Computed values

At the DFT (r2SCAN) level, MnIr5 (P2/m) shows a V/N of 14.1 Å³ per atom.

At the DFT (r2SCAN) level, Cu2AsPO7 (Cm) shows a V/N of 11.6 Å³ per atom.

According to DFT (r2SCAN), Sc3Co2 (P-3m1) has a V/N of 17.9 Å³ per atom.

At the DFT (r2SCAN) level, Sc2MnRh3 (P-3m1) shows a V/N of 15.6 Å³ per atom.

According to DFT (r2SCAN), IrCuGaAl (Cmme) has a V/N of 13.4 Å³ per atom.

At the DFT (r2SCAN) level, Na2SrNpF8 (I-4m2) shows a V/N of 14.3 Å³ per atom.

According to DFT (r2SCAN), Li2MgH4 (Pbam) has a V/N of 9.4 Å³ per atom.

At the DFT (r2SCAN) level, Ba2Ag2In (P4/mbm) shows a V/N of 32.7 Å³ per atom.

According to DFT (r2SCAN), La10US16 (P-4) has a V/N of 24.8 Å³ per atom.

At the DFT (r2SCAN) level, LaIrAuAl5 (Imm2) shows a V/N of 18.9 Å³ per atom.

At the DFT (r2SCAN) level, Ta5Ge3B (P6_3/mcm) shows a V/N of 15.1 Å³ per atom.

According to DFT (r2SCAN), FeRuPtGa (F-43m) has a V/N of 13.8 Å³ per atom.

At the r²SCAN+rVV10 level, C12H20N4O12P4 (P-1) shows a V/N of 9.5 Å³ per atom.

At the r²SCAN+rVV10 level, C14H18Cl2HgN2 (P-4b2) shows a V/N of 10.2 Å³ per atom.

According to DFT (r2SCAN), Mn2MoAl (P4/mmm) has a V/N of 14.6 Å³ per atom.

At the DFT (r2SCAN) level, Zr9Al4O3 (P6_3/mmc) shows a V/N of 16.9 Å³ per atom.

At the DFT (r2SCAN) level, ScMg5Ga6 (Immm) shows a V/N of 18.3 Å³ per atom.

At the r²SCAN+U level, Mg4CoO5 (P-1) shows a V/N of 9.4 Å³ per atom.

According to DFT (r2SCAN), YNiRhGe2 (I-4m2) has a V/N of 16.8 Å³ per atom.

According to DFT (r2SCAN), KCa3(CO3)4 (R32) has a V/N of 13.5 Å³ per atom.

At the DFT (r2SCAN) level, Ni2Pd5Au2 (P-1) shows a V/N of 14.8 Å³ per atom.

According to r²SCAN+rVV10, vacancy-ordered double perovskite Cs2TeCl6 has a V/N of 31.0 Å³ per atom. Experiment gives it a volume of 31.69 Å³/atom (diffraction).

According to DFT (r2SCAN), Ba2MnSe2F2 (P-4m2) has a V/N of 24.1 Å³ per atom.

According to DFT (r2SCAN), Pd4SnB (Cmc2_1) has a V/N of 15.3 Å³ per atom.